r²SCAN gives orthorhombic Pt1 Rb2 S2 in No. 71 an optical dielectric constant calculated with r2SCAN of 4.97.
r²SCAN predicts that Pb2PtO6 in Pnnm has an optical dielectric constant calculated with r2SCAN of 8.67.
r²SCAN predicts that AgPt2Se3 in P-3m1 has an optical dielectric constant calculated with r2SCAN of 26.54.
r²SCAN predicts that rhombohedral Hf7 O16 Sr2 in No. 148 has an optical dielectric constant calculated with r2SCAN of 4.23.
r²SCAN predicts that orthorhombic Bi1 O4 Ta1 in No. 52 has an optical dielectric constant calculated with r2SCAN of 5.28.
r²SCAN predicts that ZnSiO3 ilmenite has an optical dielectric constant calculated with r2SCAN of 3.54.
r²SCAN predicts that α-AlAsO4 has an optical dielectric constant calculated with r2SCAN of 2.56.
r²SCAN gives wurtzite MgS in No. 186 an optical dielectric constant calculated with r2SCAN of 3.76. In experiments on MgS (rock-salt, Fm-3m), the electronic permittivity is 5.11.
r²SCAN predicts that CsZnScS3 in Cmcm has an optical dielectric constant calculated with r2SCAN of 4.99.
r²SCAN gives monoclinic Mg3 S1 Se2 in No. 9 an optical dielectric constant calculated with r2SCAN of 4.09.
r²SCAN predicts that orthorhombic O4 Sn1 W1 in No. 33 has an optical dielectric constant calculated with r2SCAN of 6.38.
r²SCAN gives monoclinic Cd2 Hg1 S3 in No. 9 an optical dielectric constant calculated with r2SCAN of 6.54.
r²SCAN gives monoclinic F1 N1 Zr1 in No. 14 an optical dielectric constant calculated with r2SCAN of 5.58.
r²SCAN gives n = 2 Ruddlesden–Popper Sr3Ti2O7 an optical dielectric constant calculated with r2SCAN of 4.90. Experiment gives it an electronic permittivity of 4.7 (powder, infrared reflectivity fit).
r²SCAN predicts that InAl2F9 in P321 has an optical dielectric constant calculated with r2SCAN of 2.02.
r²SCAN predicts that InSiS3 in R-3 has an optical dielectric constant calculated with r2SCAN of 6.27.
r²SCAN gives orthorhombic B1 O2 Sc1 Se1 in No. 36 an optical dielectric constant calculated with r2SCAN of 4.91.
r²SCAN predicts that zinc blende AlSb has an optical dielectric constant calculated with r2SCAN of 10.15. Experiment gives it an electronic permittivity of 10.24 (cubic).
r²SCAN gives orthorhombic Ge7 O16 Zr1 in No. 71 an optical dielectric constant calculated with r2SCAN of 4.15.
r²SCAN gives chalcopyrite AgAlSe2 in No. 122 an optical dielectric constant calculated with r2SCAN of 6.12.
r²SCAN gives tetragonal Ga2 Si1 Te1 in No. 122 an optical dielectric constant calculated with r2SCAN of 12.30.
r²SCAN predicts that orthorhombic Ag1 In1 S4 Sn1 in No. 74 has an optical dielectric constant calculated with r2SCAN of 7.45.
r²SCAN gives cubic CdTe an optical dielectric constant calculated with r2SCAN of 7.47. Experimentally, it has an electronic permittivity of 7.2 (cubic).
r²SCAN gives triclinic Ca2 La2 Mg1 O12 Ti3 in No. 2 an optical dielectric constant calculated with r2SCAN of 5.12.
r²SCAN predicts that cubic Cu3 Ta1 Te4 in No. 215 has an optical dielectric constant calculated with r2SCAN of 8.44.
r²SCAN gives monoclinic Cu2 S2 Si1 Te2 Zn1 in No. 5 an optical dielectric constant calculated with r2SCAN of 8.77.
r²SCAN predicts that rhombohedral F6 Mg1 Pd1 in No. 148 has an optical dielectric constant calculated with r2SCAN of 2.80.
r²SCAN gives monoclinic Cs1 O12 P4 Y1 in No. 15 an optical dielectric constant calculated with r2SCAN of 2.69.
r²SCAN gives monoclinic Bi1 Rb1 S4 Si1 in No. 14 an optical dielectric constant calculated with r2SCAN of 5.56.
r²SCAN gives Na3VO4 in I-42m an optical dielectric constant calculated with r2SCAN of 2.57.
r²SCAN gives monoclinic S3 Sb1 Sc1 in No. 11 an optical dielectric constant calculated with r2SCAN of 8.16.
r²SCAN gives monoclinic Al1 B4 Bi1 Ga2 O12 in No. 5 an optical dielectric constant calculated with r2SCAN of 3.63.